Simulation summary

At the HSE06 level, the cobalt aluminum silicide Co2AlSi2 (space group P-3m1) (-1% (0001) biaxial strain) shows a calculated energy gap of 0.00 eV.
At the rSCAN level, W6PtNi (space group P4/mmm) shows a calculated energy gap of 0.00 eV.
According to HSE06, CSe2 (space group P42/mnm) (started as P42/mnm) has a calculated energy gap of 2.93 eV.
According to HSE06, the titanium chromium aluminum carbide TiCr2AlC2 (space group P63/mmc) (+1% [0001] uniaxial strain) has a calculated energy gap of 0.00 eV.
At the HSEsol level, HgPbSSe (space group P3m1) shows a calculated energy gap of 1.12 eV.
At the HISS level, the Ag-Cu-In compound AgCuIn2 (space group P-6m2) (lattice parameters set to PdCuIn2 values) shows a calculated energy gap of 0.00 eV.
According to DD-r²SCANH, BaSeI (space group Immm) (lattice parameters set to BaSeBr values) has a calculated energy gap of 3.41 eV.
At the HSE06+D3(BJ) level, VS3 (space group P-1) (+1.5% shear strain between [100] and [010]) (remark: doubtful) shows a calculated energy gap of 1.44 eV.
At the M06-SX level, the barium lead gold arsenide BaPbAu2As2 (space group P-3m1) (+1.6% (11-20) biaxial strain) shows a calculated energy gap of 0.00 eV.
According to PBEsol, Fe4CoAl2 (space group R-3m) (on the lattice of Fe4CoGa2) has a calculated energy gap of 0.00 eV.
According to optB88-vdW, the indium tantalum oxide InTaO4 (space group Cmcm) (-1.6% (001) biaxial strain) has a calculated energy gap of 2.70 eV.
According to evGW0@r²SCAN, C8H7NO2 (space group P21) has a calculated energy gap of 4.84 eV.
At the HSE06 level, ordered Cd0.5Mg0.5S (space group I-42d) shows a calculated energy gap of 3.24 eV.
According to r²SCAN+rVV10, TaNi2B4 (space group Immm) has a calculated energy gap of 0.00 eV.
At the optB86b-vdW level, the Y-Pd-Al compound YPd5Al2 (space group I4/mmm) shows a calculated energy gap of 0.00 eV.
At the HSE12s+SOC level, the Ca-In compound CaIn (space group Pm-3m) (lattice parameters set to CaLi values) shows a calculated energy gap of 0.00 eV.
At the PBEsol+SOC level, FeAg2Se2O6 (space group R-3m) (remark: not the ground state) shows a calculated energy gap of 0.00 eV.
According to LDA, HfNb2P (space group Cmcm) (at 15 GPa) has a calculated energy gap of 0.00 eV.
At the mBEEF level, the Ti-Fe-Co compound Ti2FeCo (space group P4/mmm) (lattice parameters set to Ti2FeIr values) (remark: doubtful) shows a calculated energy gap of 0.00 eV.
According to HSE06, FeCo3Ni3 (space group I4mm) has a calculated energy gap of 0.00 eV.
According to r2SCAN, Al2SSe2 (space group Cc) (+1% [001] uniaxial strain) has a calculated energy gap of 3.23 eV.
At the r2SCAN level, ordered Ge0.5Sn0.5S0.5Te0.5 (space group P4/mmm) (external pressure of 6 GPa) shows a calculated energy gap of 0.00 eV.
At the HSE06 level, the Ti-V-Ir compound TiVIr6 (space group P-6m2) shows a calculated energy gap of 0.00 eV.
At the r2SCAN level, orthorhombic Ni2Si (+2% [010] uniaxial strain) shows a calculated energy gap of 0.00 eV. Experiment gives unstrained Ni2Si (Pnma) a band gap of 0 eV (metallic, no gap).
At the HSE06 level, Ge3Si2C (space group P3m1) (-3% [0001] uniaxial strain) shows a calculated energy gap of 0.00 eV.
According to vdW-DF2, rock-salt SnS (space group Fm-3m) (at 4.5 GPa) has a calculated energy gap of 0.00 eV. Measurements on SnS (orthorhombic, Pnma) at ambient pressure find a band gap of 1.08 eV (single crystal, 300 K, indirect, optical absorption).
At the AM05 level, the Sr-Cu-Sn compound SrCu4Sn (space group F-43m) (remark: doubtful: the gap is so narrow that the bands may be crossed or inverted) shows a calculated energy gap of 0.04 eV.
According to r2SCAN, the Ga-Au-Sn compound Ga2Au2Sn (space group P3m1) has a calculated energy gap of 0.00 eV.
According to PBEsol+D3(BJ), C4H8N2S2 (space group C2/c) (external pressure of 4 GPa) has a calculated energy gap of 3.22 eV.
At the AM05 level, InGaN2 (space group P3m1) shows a calculated energy gap of 0.26 eV. Measurements on In0.5Ga0.5N (alloy, wurtzite, P63mc) find a band gap of 1.75 eV (film, 295 K, optical absorption).
According to PBEsol, the Co-Mn-Pd-Ni compound Co3Mn2Pd2Ni (space group P-4m2) has a calculated energy gap of 0.00 eV.
At the M06-SX level, HgCdZnSe3 (space group Imm2) shows a calculated energy gap of 1.21 eV.